Calculated properties

## orthorhombic RuCoNiCu<sub>2</sub>Al<sub>5</sub> in No. 38, uniaxial [001] strain of -2.4%
hybrid DFT (HSE06) results
calculated bandgap energy: 0.00 eV

## MgZnHg2Te4 in I-42m, +1% biaxial strain in the (001) plane
DFT-PBEsol results
E<sub>strain</sub>: 0.840 meV per atom
mean in-plane normal stress in the tension-positive convention: 0.420 GPa

## A15 Ta<sub>3</sub>Sn, at 2 GPa
DFT (r2SCAN) results
cell volume per atom: 18.4 Å3/atom
observed: Ta3Sn (Pm-3n) at ambient pressure: volume 18.36 Å³/atom (diffraction)

## trigonal AgIn<sub>2</sub>LaBi<sub>2</sub> in No. 164
DFT-PBEsol results
density of states within about 0.2 eV of the Fermi energy: 0.581 states/eV per atom

## trigonal HfZrVS<sub>6</sub> in No. 149
rev-vdW-DF2 results
cell volume per atom: 20.4 Å3/atom

## K4Ta3NbO12 in Im-3m
MACE-MPA-0 (machine-learned potential) results
lowest optical-branch frequency at the BZ center (negative for an imaginary mode): -109.0 cm^-1

## trigonal RbNaRuF<sub>6</sub> in No. 149
vdW-DF2 results
maximum site-projected spin moment: 1.546 μ_B

## orthorhombic Pb<sub>2</sub>CdS<sub>2</sub>Se in No. 44, applied [001]–[100] shear of +2.25%
MACE-MPA-0 (machine-learned potential) results
E<sub>strain</sub>: 0.797 meV per atom
shear stress component: 0.456 GPa

## monoclinic Ca<sub>5</sub>P<sub>8</sub> in No. 12
DSH results
calculated minimum direct band gap: 1.997 eV

## monoclinic HfWSe<sub>4</sub> in No. 10
vdW-DF-cx results
remark: doubtful: it includes the strain energy of another functional's geometry
formation enthalpy: -0.76 eV per atom

## orthorhombic CuZn in No. 59
DFT (r2SCAN) results
bulk elastic modulus: 129 GPa
observed: CuZn (Pm-3m): bulk modulus 116.2 GPa (from measured elastic constants)

## ZrNbSi2Bi2 in P4mm, +1.2% uniaxial strain along [001]
vdW-DF-cx results
remark: doubtful
density of states within about 0.2 eV of the Fermi energy: 0.304 states/eV per atom

## GeSe2 in I-42d, +1.6% biaxial strain in the (001) plane
DFT (r2SCAN) results
cell volume per atom: 28.6 Å3/atom

## triclinic C<sub>2</sub>H<sub>5</sub>NO<sub>2</sub> in No. 1, at 4 GPa
HSE06+D3 results
ρ: 1.836 g/cm³
average nearest-neighbor distance ⟨d<sub>NN</sub>⟩: 1.116 Å
smallest separation between any hydrogen atom and another atom: 1.025 Å

## orthorhombic W<sub>6</sub>S<sub>3</sub>O in No. 38
r2SCAN+rVV10 results
cell volume per atom: 16.1 Å3/atom

## orthorhombic Hf<sub>2</sub>OF<sub>5</sub> in No. 71
DFT (r2SCAN) results
remark: doubtful: two programs disagree under PBEsol
formation enthalpy: -3.77 eV per atom